Computed values

Calculations on Ru [Im-3m] with PET-OMat-S (machine-learned potential) yield a mean atomic volume of 14.3 Å^3/atom. Experiment gives Ru (P63/mmc) a volume of 13.55 Å³/atom (diffraction).
Calculations on Ga$_3$ScO$_6$ [Cm, #8] with MACE-MPA-0 (machine-learned potential) yield a mean atomic volume of 11.6 Å^3/atom.
Calculations on hexagonal-diamond Ge [P63/mmc] with Tersoff (force field) yield a mean atomic volume of 22.6 Å^3/atom. In the lab, Ge (Fd-3m) shows a volume of 22.64 Å³/atom (298 K, diffraction).
With SevenNet-l3i5 (machine-learned potential), we obtain for EuCoPdAl$_9$ [P-6m2, #187] a mean atomic volume of 18.2 Å^3/atom.
With AM05, we obtain for Ti3Mn3Sn2 [P-6m2] a mean atomic volume of 15.3 Å^3/atom.
Calculations on SrAl$_2$ZrO$_6$ [R32, #155] with GGA-PBEsol yield a mean atomic volume of 10.2 Å^3/atom.
Calculations on ordered In$_{0.75}$Ga$_{0.25}$P$_{0.5}$As$_{0.5}$ [Amm2, #38] (at 0.5 GPa) with GGA-PBEsol yield a mean atomic volume of 25.2 Å^3/atom.
With GGA-PBE, we obtain for CrAu$_4$ [I4/m, #87] (-0.5% uniaxial strain along [100]) a mean atomic volume of 17.4 Å^3/atom.
With GGA-PBEsol, we obtain for HfMnGe [P-62m, #189] (+0.75% uniaxial strain along [0001]) a mean atomic volume of 15.5 Å^3/atom.
Calculations on LiBiSn2O6 [P4/mmm] with r2SCAN meta-GGA yield a mean atomic volume of 13.0 Å^3/atom.
With r2SCAN meta-GGA, we obtain for ordered ZnS$_{0.6}$Se$_{0.4}$ [Cm, #8] (+1% uniaxial strain along [001]) a mean atomic volume of 20.9 Å^3/atom.
Calculations on wurtzite indium(III) phosphide [P6$_3$mc, #186] (+1.6% uniaxial strain along [1-100]) with SevenNet-l3i5 (machine-learned potential) yield a mean atomic volume of 26.7 Å^3/atom. Experiment gives unstrained InP (F-43m) a volume of 25.41 Å³/atom (diffraction).
Calculations on SrCaTiMnO$_6$ [Pmmm, #47] (-1.5% biaxial strain in the (001) plane) with GGA-PBEsol yield a mean atomic volume of 10.8 Å^3/atom.
With PBE+D3(BJ), we obtain for stannous oxide [Pmn2$_1$, #31] a mean atomic volume of 18.5 Å^3/atom. In experiments on SnO (P4/nmm), the volume is 18.13 Å³/atom (296 K, diffraction).
Calculations on Nb$_5$CN$_4$ [R-3m, #166] (at 20 GPa) with r2SCAN+D3(BJ) yield a mean atomic volume of 10.2 Å^3/atom.
With GGA-PBE, we obtain for ScNbTe$_3$ [R-3, #148] a mean atomic volume of 27.4 Å^3/atom.
With AM05, we obtain for Ta$_3$CrC$_2$ [P6$_3$/mmc, #194] a mean atomic volume of 12.4 Å^3/atom.
Calculations on HfPtSi [Pnma, #62] (+0.5% biaxial strain in the (001) plane) with GGA-PBEsol yield a mean atomic volume of 15.9 Å^3/atom. In experiments on unstrained HfPtSi (Pnma), the volume is 15.91 Å³/atom (diffraction).
With r2SCAN meta-GGA, we obtain for Ga5AlN6 [Cm] a mean atomic volume of 11.3 Å^3/atom.
With MACE-MPA-0 (machine-learned potential), we obtain for InGaAl2Sb4 [P3m1] (P3m1 order with 40% unlike pairs) a mean atomic volume of 31.4 Å^3/atom.
Calculations on Pb4SnS2Te3 [C2/m] (+1% biaxial strain in the (001) plane) with PET-OMat-S (machine-learned potential) yield a mean atomic volume of 32.0 Å^3/atom.
With GGA-PBE, we obtain for Ga$_7$CCl$_{12}$ [R-3, #148] a mean atomic volume of 22.2 Å^3/atom.
With GGA-PBE, we obtain for Ca2Fe2ZnSn6 [Cmcm] a mean atomic volume of 24.2 Å^3/atom.
With GGA-PBEsol, we obtain for HfTa$_3$N$_4$ [R-3m, #166] a mean atomic volume of 10.7 Å^3/atom.